1. Cu₂SiTe₃ (Cc, #9): phonons at Γ and the response to a field (r²SCAN) static dielectric constant used in AMSET 15.9, effective polar-mode energy E_po 27 meV
2. CdAlSbTe (Pmn21): HSE06 static dielectric constant ε_0 11
3. α-V2O5 (Pmmn): r²SCAN+rVV10 average volume per atom 12 Å^3/atom; vs observed: volume 12.65 Å³/atom (diffraction)
4. (032)-oriented wurtzite-kesterite Ag₂ZnSiS₄ surface: r²SCAN+rVV10 (remark: perhaps lowered by a distortion) surface energy 0.5 J/m²
5. Ca₂Pd₂Ge (Fdd2, #43): phonons alone in PBEsol, at 300 K electron mean free path λ (300 K) 8.8 nm
6. RbMg₄As₂P (P4/mmm, #123): PBEsol, with HSE06's band energies hole transport relaxation time τ_h 9 fs, hole mobility μ_h along the tetragonal, trigonal or hexagonal c axis 26 cm²/(V s), hole mobility along the highest-mobility axis (full matrix elements) 26 cm²/(V s), magnitude of the Seebeck coefficient at a hole concentration of 10¹⁸ cm⁻³ in that model 570 μV/K, hole density-of-states effective mass (HSE06 bands) 2.29 m_e, electron mobility perpendicular to the c axis in a tetragonal, trigonal or hexagonal crystal 100 cm²/(V s)
7. K₂LiVO₄ (C2/m, #12): r2SCAN bulk elastic modulus 41 GPa
8. LiGdTe₂ (P3m1, #156): r2SCAN density 5.39 g/cm^3, formation energy ΔE_cp relative to the most competing phases 15 meV per atom, E_coh 4.03 eV per atom